Calculated properties

When HfCrSi2C4 (P3m1) (constrained to the HfMoSi2C4 lattice) is calculated with PBEsol (remark: without LO-TO splitting), the highest-frequency Γ mode without LO–TO splitting is 796 1/cm.

We ran HSE06 on the Ir-Zn compound Ir3Zn (P4/mmm) and found that its E_f is -0.1 eV per atom.

When WMoVCrC2 (P4mm) (constrained to the NbMoVCrC2 lattice) is calculated with optB88-vdW, the density of electronic states g(E) within roughly 0.2 eV on either side of the Fermi level is 0.565 states/eV per atom.

We ran r2SCAN-L on barium zinc oxide (Ba3ZnO) (Pm-3m) and found that its calculated VBM–CBM gap is 0.0 eV.

When Ca2ZnO3 (Pnma) is calculated with MACE-MPA-0+D3(BJ) (machine-learned potential), the E_f is -2.6 eV per atom.

We ran r2SCAN on Sr2PdSn3 (Cm) and found that its EPC constant λ is 0.312 and its mean free path of electrons at room temperature is 8.143 nm.

When the Mo-Au-Zn compound MoAu6Zn (P4/mmm) is calculated with PBEsol, the bulk elastic modulus is 154 GPa.

When indium gallium aluminum arsenide (In2Ga2AlAs5) (I-4m2) (+0.8% equibiaxial strain in (001)) is calculated with HSE06, the mean atomic volume is 25 Å³ per atom.

When the Pt-In compound Pt7In (Fm-3m) is calculated with r2SCAN (remark: doubtful), the density of electronic states g(E) within roughly 0.2 eV on either side of the Fermi level is 1.044 states/eV per atom.

When Mg3ZnO4 (Pmm2) (+3% biaxial strain in the (001) plane) is calculated with WC, the calculated minimum direct energy gap is 2.551 eV.

We ran PET-OMat-S (machine-learned potential) on mercury hafnium titanium nitride (Hg3HfTi2N6) (C2/m) and found that its E_f is -0.5 eV per atom.

When the Ru-Pt-Li compound RuPt2Li (P4/mmm) is calculated with PBEsol, the stiffness matrix element C13 is 78.06 GPa, the stiffness matrix element C33 is 141.6 GPa, the stiffness matrix element C44 is 79.78 GPa, the directionally averaged bare plasma frequency is 6.290 eV, the in-plane Drude plasma frequency is 7.210 eV and the free-carrier plasma energy in the c direction is 3.833 eV.

We ran r2SCAN on Tl2HgSiSe4 (I-42m) (-1.5% equibiaxial strain in (100)) (remark: without LO-TO splitting) and found that its highest-frequency Γ mode without LO–TO splitting is 396 1/cm.

As measured, unstrained Ba2Cu2Cd2S5 (C2/m) has a band gap of 2.21 eV (UV-vis diffuse reflectance). We ran LDA on barium copper cadmium sulfide (Ba2Cu2Cd2S5) (C2/m) (+2% [001] uniaxial strain) and found that its calculated minimum direct energy gap is 0.976 eV.

When AlTaO4 (C2/c) is calculated with PBEsol, the wavenumber of the lowest-lying optical phonon at the Brillouin zone centre (negative if imaginary) is 112.0 1/cm, the average electronic part of the relative permittivity is 5.137 and the long-wavelength refractive index n_∞ averaged over polarisation directions is 2.267.

Experiment gives unstrained SiO2 (rutile (stishovite), P42/mnm) a highest zone-centre phonon of 967 cm⁻¹ (Raman scattering). When silicon dioxide (SiO2) (C222_1) (+3% [001] uniaxial strain) is calculated with r2SCAN+D3(BJ) (remark: without LO-TO splitting), the highest-frequency Γ mode without LO–TO splitting is 1256 1/cm.

We ran GW (G0W0@HSE06) on magnesium yttrium gallium oxide (MgYGaO4) (Imma) and found that its calculated VBM–CBM gap is 5.2 eV.

We ran PBEsol on In2SeBrCl3 (Fmm2) and found that its reciprocal of the direction-averaged inverse hole effective mass is 0.351 mₑ, its arithmetic mean of the Voigt and Reuss shear moduli is 5.92 GPa, its E_Hill is 15.78 GPa, its frequency of the highest optical mode at Γ in the computed cell is 247.1 1/cm, its ΔE_mix vs. I4/mmm In2SeCl4 and I4/mmm In2SeBr4 is 2.137 meV/atom and its Poisson's ratio ν_H in the Hill approximation is 0.333.

When Zr2TaSiC4 (P3m1) (+1.5% biaxial strain in the (11-20) plane) is calculated with r2SCAN, the mean atomic volume is 15 Å³ per atom.

Experimentally, MoNi4 (I4/m) has a resistivity of 48 μΩ cm (298 K). We ran PBEsol on beta-MoNi4 and found that its ρ_ph(300 K) in the ab plane is 36.12 μΩ·cm, its phonon-limited resistivity along the c axis at room temperature is 25.89 μΩ·cm, its EPC constant λ is 0.307 and its mean free path of electrons at room temperature is 3.870 nm.

We ran PET-OMAD-S (machine-learned potential) on B4NPAs2 (P-4m2) and found that its wavenumber of the lowest-lying optical phonon at the Brillouin zone centre (negative if imaginary) is 51.97 1/cm.

We ran PBEsol on PtPd2 (P-3m1) (+2% biaxial strain in the (0001) plane) and found that its density of electronic states g(E) within roughly 0.2 eV on either side of the Fermi level is 1.919 states/eV per atom, its avg. Fermi velocity v_F is 3.076 10⁵ m/s, its energy difference ΔE with respect to the unstrained lattice is 11.92 meV/atom and its direction-averaged in-plane stress σ_ip (positive for tension) is 6.371 GPa.

We ran PBEsol on gallium scandium aluminum nitride (GaSc2AlN4) (Pmmm) and found that its conduction-band effective mass is 0.27 mₑ.

Experimentally, RhAs (Pnma) has a band gap of 0 eV (B31, a metal, no gap). We ran r2SCAN on rhodium monoarsenide (RhAs) (Pnma) and found that its calculated VBM–CBM gap is 0.0 eV.

When the Sr-Cu-Al compound SrCu2Al3 (P6/mmm) is calculated with HSE06, the E_f is -0.3 eV per atom.

We ran MACE-MPA-0 (machine-learned potential) on tin molybdenum selenide (SnMo3Se8) (R-3) and found that its arithmetic mean of the Voigt and Reuss shear moduli is 44.72 GPa, its E_Hill is 113.5 GPa, its stiffness matrix element C11 is 132.1 GPa, its stiffness matrix element C12 is 49.59 GPa, its stiffness matrix element C13 is 57.69 GPa and its stiffness matrix element C33 is 147.4 GPa.

When Ga3N2P (P31m) is calculated with PBEsol (remark: doubtful: the gap is so narrow that the bands may be crossed or inverted), the calculated minimum direct energy gap is 0.096 eV.

When silver cadmium gallium telluride (AgCd2GaTe4) (I-42m) (+0.5% equibiaxial strain in (001)) is calculated with PBEsol (remark: without LO-TO splitting), the highest-frequency Γ mode without LO–TO splitting is 194 1/cm.

We ran HSEsol on magnesium cadmium sulfide (MgCd3S4) (I-42m) and found that its calculated VBM–CBM gap is 2.6 eV.

When In2GaAlAs2P2 (Cm) is calculated with MACE-MPA-0+D3(BJ) (machine-learned potential), the frequency of the highest optical mode at Γ in the computed cell is 401.2 1/cm and the ΔE_mix vs. Cm In2GaAlAs4 and Cm In2GaAlP4 is -5.630 meV/atom.

When magnesium tantalum oxide (Mg3Ta2O8) (R-3m) is calculated with PBEsol, the mean atomic volume is 12 Å³ per atom.

We ran PET-OMat-S (machine-learned potential) on the Sc-Pt-Cu compound ScPt6Cu (P4/mmm) and found that its bulk elastic modulus is 203 GPa.